First-principles data

With PET-OMAD-S (machine-learned potential), we obtain for B2 YCu a Hill shear modulus of 33.67 GPa, an E_VRH of 87.45 GPa, an elastic tensor component C11 of 111.9 GPa, an elastic tensor component C12 of 52.62 GPa, an elastic tensor component C44 of 36.68 GPa and a Poisson's ratio (Hill) of 0.299. In experiments on YCu (Pm-3m), the C11 is 116 GPa, the C12 is 48.4 GPa (300 K, experiment quoted from Morris et al. 2004), the C44 is 31.9 GPa and the Poisson's ratio is 0.3 (from measured elastic constants). Calculations on rock-salt BaS (Fm-3m) with DFT (PBE) yield a Hill shear modulus of 24.42 GPa, an E_VRH of 61.33 GPa, an elastic tensor component C11 of 90.17 GPa, an elastic tensor component C12 of 17.71 GPa and an elastic tensor component C44 of 18.66 GPa. Calculations on CaAl2Si2-type BaMg2As2 with DFT (PBEsol) yield a Hill shear modulus of 35.00 GPa, an E_VRH of 84.84 GPa, an elastic tensor component C11 of 92.99 GPa, an elastic tensor component C12 of 27.50 GPa and an elastic tensor component C13 of 27.31 GPa. With DFT-LDA, we obtain for galena (lead sulfide) (at 1 GPa) a Hill shear modulus of 35.75 GPa, an E_VRH of 91.59 GPa, an elastic tensor component C11 of 175.5 GPa, an elastic tensor component C12 of 16.81 GPa, an elastic tensor component C44 of 19.58 GPa and a Poisson's ratio (Hill) of 0.281. In the lab, PbS (Fm-3m) at ambient pressure shows a Poisson's ratio of 0.28 (300 K, ultrasonic pulse-echo). In the lab, PbS (galena, Fm-3m) at ambient pressure shows a shear modulus of 31.9 GPa (298 K, isotropic average), a Young's modulus of 71.5 GPa, a C12 of 29.8 GPa (single crystal, 298 K) and a C44 of 24.8 GPa (single crystal, 298 K). In the lab, PbS (rock salt, Fm-3m) at ambient pressure shows a C11 of 127 GPa (300 K).